Simulation summary

| Formula | Symmetry | Case | Functional | Remark | Result | measured |
|---|---|---|---|---|---|---|
| C12H6N2O2S | P21/c, No. 14 | P = 6 GPa | r2SCAN+D3(BJ) | doubtful: the cell isn't fully relaxed | mean atomic volume 8.7 Å^3/atom | C12H6N2O2S (P21/c) at ambient pressure: volume 10.99 Å³/atom (120 K, diffraction) |
| WPd8 | I4/mmm, No. 139 | - | GFN1-xTB (tight binding) | - | frequency of the lowest Γ-point optical mode (negative values denote imaginary frequencies) 73.76 cm-1 | - |
| NbOBrI2 | C2/m, No. 12 | (010) in-plane biaxial strain of +0.5% | HSE06+D3(BJ) | - | theoretical min. direct gap 1.448 eV | - |
| LaZn2GeC | Cmcm, No. 63 | (001) in-plane biaxial strain of +1.6% | r²SCAN | - | theoretical band gap 0.00 eV | - |
| Ti4SnC2Se | P-6m2 | - | PET-OMAD-S (machine-learned potential) | - | frequency of the lowest Γ-point optical mode (negative values denote imaginary frequencies) 79.87 cm-1 | - |
| In4MnPd5 | P4/mmm, No. 123 | - | GGA-PBEsol | not the ground state | formation enthalpy -0.45 eV per atom | - |
| ZnHg2S3 | Cc | - | r²SCAN | - | directionally averaged hole effective mass (harmonic mean) 0.202 m0; median optical transition energy 4.498 eV | - |
| Sc4Co3 | R-3m | - | HSE | - | electronic density of states near the Fermi level (within about 0.2 eV) 0.509 states/eV per atom; VRH shear modulus G 42.61 GPa; polycrystalline Young's modulus (Hill) 112.3 GPa; C11 160.8 GPa; C12 73.43 GPa; C13 81.91 GPa | - |